Calculated properties

Task: estimate the PBEsol result for NiMoF6 (space group R-3) (uniaxially strained by +2.4% along [0001], zero transverse strain) (remark: doubtful: the gap is so narrow that the bands may be crossed or inverted).
Answer: calculated minimum direct energy gap 0.109 eV

Q: What does HSE06 give for Nb3Mo3PbGe (space group R3)?
A: The stiffness matrix element C33 is 330.2 GPa, the stiffness matrix element C44 is 115.6 GPa, the Hill-averaged Poisson ratio is 0.293, the polycrystalline longitudinal sound velocity is 5.793 km s⁻¹, the isotropic aggregate V_S is 3.134 km s⁻¹ and the Debye temperature Θ_D from the average sound velocity is 407.0 K.

Task: estimate the PBEsol result for Hf5Mn4Ru (space group P4/mmm).
Answer: largest local magnetic moment (spin contribution) 0.848 μ_B

Q: What does PBEsol give for CdSnSTe (space group P4/mmm)?
A: The volume per atom is 25.6 A^3/atom.

Task: estimate the PBEsol result for MoZn (space group I4/mmm) (under biaxial strain of +2% in the (100) plane).
Answer: near-Fermi-level density of states (DOS, window half-width ≈ 0.2 eV) 0.387 states/eV per atom, E_strain 11.15 meV/atom and avg. in-plane stress (+ = tension) 5.879 GPa

Task: estimate the r2SCAN+rVV10 result for gray As (space group R-3m) (+2.4% biaxial strain parallel to (0001), zero out-of-plane strain).
Answer: E_strain 13.70 meV/atom and avg. in-plane stress (+ = tension) 4.082 GPa

Q: What does PET-OMat-S (machine-learned potential) give for ordered Ta0.5Nb0.5N (space group P-3m1) (under biaxial strain of -0.75% in the (11-20) plane)?
A: The volume per atom is 10.9 A^3/atom.

Task: estimate the r2SCAN result for KInP2S7 (space group C2) (under 1 GPa pressure) (remark: doubtful).
Answer: hole effective mass (harmonic mean over directions) 1.353 m_e

Task: estimate the TASK result for MgZn3Se4 (space group P-43m).
Answer: calculated minimum direct energy gap 3.131 eV

Q: What does rMS-RPBEl give for TaMn2Ga (space group P4/mmm) (under biaxial strain of +3.6% in the (001) plane)?
A: The total magnetic moment per atom is 0.49 Bohr magnetons per atom.

Q: What does r2SCAN give for chalcopyrite AgAlS2 (space group I-42d) (+4.5% shear strain between [110] and [001])?
A: The hole effective mass (harmonic mean over directions) is 0.993 m_e, the E_strain is 3.304 meV/atom and the shearing stress (τ) is 1.132 GPa.

Task: estimate the HSE06 result for KBaHgSb (space group F-43m).
Answer: 50th-percentile optical transition energy 2.370 eV

Q: What does rev-vdW-DF2 give for A7 P (space group R-3m) (-3% biaxial strain in the (0001) plane, other dimensions held)?
A: The near-Fermi-level density of states (DOS, window half-width ≈ 0.2 eV) is 0.189 states/eV per atom, the mean Fermi velocity ⟨v_F⟩ is 7.342 10⁵ m/s, the E_strain is 20.91 meV/atom and the avg. in-plane stress (+ = tension) is -7.114 GPa.

Task: estimate the PET-OMat-S (machine-learned potential) result for Co2CuAl (space group P4/mmm) (constrained to the Ru2CuAl lattice).
Answer: stiffness matrix element C44 85.90 GPa, Hill-averaged Poisson ratio 0.299, polycrystalline longitudinal sound velocity 4.452 km s⁻¹, isotropic aggregate V_S 2.384 km s⁻¹ and Debye temperature Θ_D from the average sound velocity 335.6 K

Q: What does PET-OMAD-S (machine-learned potential) give for Y3Rh2AuIn3 (space group P-62m)?
A: The lowest optical-branch frequency at the BZ center (negative for an imaginary mode) is 67.85 cm⁻¹.

Q: What does WC give for PbCuPt2O6 (space group Cmmm)?
A: The total magnetic moment per atom is 0.00 Bohr magnetons per atom.

Q: What does GW (G₀W₀@r2SCAN) give for MoMnBr5 (space group C2/c)?
A: The calculated energy band gap is 2.63 eV.

Task: estimate the PBEsol result for Ga3Al3N4As2 (space group P3m1) (constrained to the Ga3Al3N4P2 lattice).
Answer: refractive index at a wavelength of 193 nm 2.261 and absorption index k at 193 nm 2.047

Q: What does PET-OMAD-S (machine-learned potential) give for Nb3VAu2 (space group Pm)?
A: The volume per atom is 16.5 A^3/atom.

Task: estimate the HISS+SOC result for Hf4FeGa (space group P4/mcc).
Answer: near-Fermi-level density of states (DOS, window half-width ≈ 0.4 eV) 0.655 states/eV per atom

Q: What does PBEsol+DMFT give for Mn2Ga5 (space group P4/mbm) (under biaxial strain of -4.5% in the (001) plane)?
A: The largest screened d-shell local moment in the paramagnetic phase is 1.851 μ_B and the largest unscreened (instantaneous) d-shell local moment is 2.561 μ_B.

Task: estimate the BEEF-vdW result for BaSrCo4O8 (space group P-31m) (remark: not the ground state).
Answer: total magnetic moment per atom 0.70 Bohr magnetons per atom

Task: estimate the r2SCAN result for Ti2Rh4Ni2B (space group I4/mmm) (+1% [110] uniaxial strain).
Answer: near-Fermi-level density of states (DOS, window half-width ≈ 0.2 eV) 0.644 states/eV per atom, E_strain 0.908 meV/atom and uniaxial normal stress (compression negative) 2.269 GPa

Task: estimate the PBEsol result for MgSnF6 (space group P-31c).
Answer: electron effective mass m* 0.62 m_e

Q: What does r2SCAN+D3(BJ) give for C6H10Te6 (space group C2) (under 6 GPa pressure)?
A: The volume per atom is 12.9 A^3/atom.

Q: What does LDA give for Pt7In (space group Fm-3m) (remark: doubtful)?
A: The near-Fermi-level density of states (DOS, window half-width ≈ 0.2 eV) is 1.134 states/eV per atom.

Q: What does PBEsol give for KCN (space group Cc) (under 1.5 GPa pressure)?
A: The volume per atom is 20.3 A^3/atom.

Q: What does WC give for PtCuAl3 (space group I4mm)?
A: The near-Fermi-level density of states (DOS, window half-width ≈ 0.2 eV) is 0.252 states/eV per atom.

Q: What does PET-OMat-S (machine-learned potential) give for Ti8Mn3Ag (space group P4/mmm) (remark: without LO-TO splitting)?
A: The highest Γ-point phonon frequency is 313 cm⁻¹.

When unstrained CuAlO2 (R-3m) is measured, the volume is 10.04 Å³/atom (diffraction).
Q: What does HSE06 give for delafossite CuAlO2 (space group R-3m) (+1% uniaxial strain along [0001])?
A: The volume per atom is 10.0 A^3/atom.

Q: What does optPBE-vdW give for CuAgIrBr6 (space group R3) (under biaxial strain of +1.2% in the (0001) plane) (remark: doubtful: the smearing may have much effect on the result)?
A: The spin polarization around the Fermi energy is -38.04 % and the largest local magnetic moment (spin contribution) is 0.296 μ_B.

Task: estimate the r2SCAN+D3(BJ) result for Ga2Te3 (space group Fmm2).
Answer: volume per atom 28.4 A^3/atom